DFT results

[PBEsol] orthorhombic TaWRu2Co2 [Imm2, #44]: volume = 13.4 Å³ per atom
[mBJ] MnGaSe2I [P2/m]: net magnetic moment = 0.00 μB per atom
[r2SCAN] orthorhombic TiNbAl6 [Cmmm, #65], -1% uniaxial strain along [100]: density of states within about 0.2 eV of the Fermi level = 0.286 states/eV per atom, energy relative to the unstrained cell = 1.532 meV/atom, uniaxial stress, positive in tension = -3.208 GPa
[PBE] L21 Fe2CoGa [Fm-3m, #225]: volume = 12.0 Å³ per atom [measured: volume 11.99 Å³/atom (diffraction)]
[PBE] tetragonal ordered NaCl0.5Br0.5 [P4/mmm, #123]: theoretical band gap = 3.04 eV
[rigid-ion Morse (force field)] anatase (titanium dioxide), +3% shear strain between [100] and [001]: lowest optical phonon at the zone centre (negative if imaginary) = 257.6 cm⁻¹
[PBE+U] tetragonal K2Co4Zn2O7 [P42/mnm, #136]: volume = 13.5 Å³ per atom
[PBEsol] orthorhombic AuScF4 [Cmmm, #65], at 1 GPa: theoretical band gap = 0.71 eV